First-principles data

At the DFT (PBEsol) level, the (112̄0) ordered PbSe₀.₅Te₀.₅ surface (R3̄m, no. 166) (8.9 Å film) shows an electron affinity of 3.87 eV.
At the DFT (PBEsol) level, the (111) Au surface (12.0 Å film) shows a density of states within about 0.2 eV of the Fermi level of 0.309 states/eV per atom.
In the lab, GaP0.5As0.5 (alloy, F-43m) shows a band gap of 2.0 eV (300 K). According to HSE06@PBE, CuPt-ordered GaP₀.₅As₀.₅ has a calculated band gap of 1.83 eV.
According to DFT (PBE), a silver-on-zinc substitution (Ag_Zn) in Zn₂SiO₄-II (1 in 8) has a substitution energy of 3.79 eV.